First-principles data

## body-centered cubic molybdenum
BLYP results
elastic constant C44: 80.87 GPa
measured: C44 = 110 GPa (single crystal, 293 K, ultrasonic)

## boron oxide (R3̄c), (0001) biaxial strain, ε = +3%
r2SCAN+rVV10 results
remark: doubtful
hole mass (harmonic mean over directions): 2.009 m_e

## olivine lithium iron phosphate
GGA-PBE results
remark: not the ground state
longest distance from Fe to its first shell of neighbours: 2.271 Å

## ordered MgSn₀.₅Ge₀.₅N₂ (Pc), (100) biaxial strain, ε = +1.5%
GGA-PBE results
volume: 13.4 Å³/atom

## MgIn2HfO6 (P-3m1)
GGA-PBEsol results
remark: doubtful
hole mass (harmonic mean over directions): 1.508 m_e

## nickel monosilicide (Pmmn), uniaxial strain ε = +1% along [010]
GGA-PBEsol results
volume: 11.3 Å³/atom
measured: unstrained NiSi (Pnma): volume = 12.15 Å³/atom (diffraction)

## B2 VFe
GGA-PBEsol results
density of states within about 0.2 eV of the Fermi level: 1.331 states/eV per atom
mean Fermi velocity: 2.812 10⁵ m/s
spin polarisation near the Fermi level: 60.84 %
shear modulus (Hill average): 62.61 GPa
Young's modulus (Hill average): 172.6 GPa
elastic constant C11: 300.1 GPa
measured: shear modulus = 65.6 GPa (ultrasonic pulse-echo)

## Ti₂VWSi₈ (C222), (001) biaxial strain, ε = -2%
GGA-PBE results
density of states within about 0.4 eV of the Fermi level: 0.363 states/eV per atom
energy relative to the unstrained cell: 14.91 meV/atom
mean in-plane stress, positive in tension: -8.871 GPa